Computed values

LaBaS2F (space group P4/nmm), (100) plane strained biaxially by +0.5% by r²SCAN (remark: without LO-TO splitting) → top optical phonon 368 cm-1
Y3ScC2S2 (space group P3m1) by PET-OMat-S (machine-learned potential) (remark: without LO-TO splitting) → top optical phonon 546 cm-1
HfTi2InC (space group P4/mmm) by GGA-PBEsol (remark: without LO-TO splitting) → top optical phonon 638 cm-1
AlCuRh2 (space group P4/mmm) by GGA-PBEsol (remark: doubtful: differences from other cells or methods may come from unequal k-meshes, smearings or other settings; without LO-TO splitting) → top optical phonon 317 cm-1
scheelite-type YVO4 (space group I41/a) by GGA-PBEsol (remark: without LO-TO splitting) → top optical phonon 830 cm-1; vs lab value: highest zone-centre phonon 828 cm⁻¹ (Raman scattering)
pseudowollastonite-type strontium metasilicate, biaxially strained by +1.6% in the (100) plane, cell otherwise fixed by GGA-PBEsol (remark: without LO-TO splitting) → top optical phonon 1102 cm-1
BiSnIn2Cu (space group P3m1) by HISS (remark: without LO-TO splitting) → top optical phonon 153 cm-1
TaWMoRu (space group F-43m) by DFT-LDA (remark: without LO-TO splitting) → top optical phonon 234 cm-1
MnFePtGa (space group F-43m) by MACE-MPA-0 (machine-learned potential) (remark: without LO-TO splitting) → top optical phonon 221 cm-1
MgCdSSe (space group P-4m2) by PET-MAD-S 1.6 (machine-learned potential) (remark: without LO-TO splitting) → top optical phonon 357 cm-1
Cd3HgS2Te2 (space group P3m1) by Stillinger-Weber (force field) (remark: without LO-TO splitting) → top optical phonon 349 cm-1
In4NPAs2 (space group P-42m) by PET-MAD-S 1.6 (machine-learned potential) (remark: without LO-TO splitting) → top optical phonon 424 cm-1
FeV2NbTi2 (space group C2/m), (100) plane strained biaxially by -4.5% by HSE (remark: without LO-TO splitting) → top optical phonon 422 cm-1
AlGaO3 (space group R3m), at 1 GPa by r²SCAN+D3(BJ) (remark: without LO-TO splitting) → top optical phonon 792 cm-1
GaZnRhIr (space group F-43m), (110) plane strained biaxially by +1.5% by GGA-PBEsol (remark: without LO-TO splitting) → top optical phonon 224 cm-1
BiIn2Ni4Ti4Sb (space group I-4), (001) plane strained biaxially by -0.5% by HSEsol (remark: without LO-TO splitting) → top optical phonon 280 cm-1
full-Heusler AlFeCo2, -1.2% strain applied along the [001] axis by EAM (force field) (remark: without LO-TO splitting) → top optical phonon 342 cm-1
HgCd2SSe2 (space group P3m1) by r²SCAN (remark: without LO-TO splitting) → top optical phonon 215 cm-1
CdSiTeO6 (space group P312) by GGA-PBEsol (remark: without LO-TO splitting) → top optical phonon 719 cm-1
RhZrLiGe (space group F-43m) by WC (remark: without LO-TO splitting) → top optical phonon 408 cm-1
NiAu3 (space group P4/mmm) by r²SCAN (remark: without LO-TO splitting) → top optical phonon 209 cm-1
HgZn4Te5 (space group R3m), at 2 GPa by GGA-PBEsol (remark: without LO-TO splitting) → top optical phonon 205 cm-1
AuBr3 (auric bromide) (space group R-3m) by HSE (remark: without LO-TO splitting) → top optical phonon 182 cm-1
PbAg2S2 (space group P-3m1), on the lattice of BaAg2S2 by DFT-LDA (remark: without LO-TO splitting) → top optical phonon 235 cm-1